Computed values

Compound & Symmetry & observed & Method & Calculated VBM–CBM gap [eV] \\
\hline
Lu2 Po3 & R-3m & - & HSE06+D3 & 1.0 \\
B2 V1 & P6$_3$/mmc & B2 V1 (P6/mmm): band gap = 0 eV (a metal, no gap) & DFT (r2SCAN) & 0.0 \\
B4 Be1 Ca1 H16 & P-4 & - & r²SCAN+rVV10 & 5.6 \\
Li2 Mo1 O4 & I-4 & - & hybrid DFT (HSE06) & 6.0 \\
Na4UO5 & I4/m & - & hybrid DFT (HSE06) & 4.1 \\
K1 O3 & I4/mcm & - & DFT (r2SCAN) & 1.7 \\
As1 Na1 S1 Se1 & Pm & - & hybrid DFT (HSE06) & 0.7 \\
Al1 Co1 Fe1 & P-3m1 & - & DFT (r2SCAN) & 0.0 \\
C8 Ge2 U9 & I4/mmm & - & DFT (PBE) & 0.0 \\
F5 Hf1 Rb1 & P4/mmm & - & hybrid DFT (HSE06) & 8.5 \\
Cl1 F5 Na4 & R-3m & - & hybrid DFT (HSE06) & 3.9 \\
N2O3 & P21/m & - & r²SCAN+D4 & 0.9 \\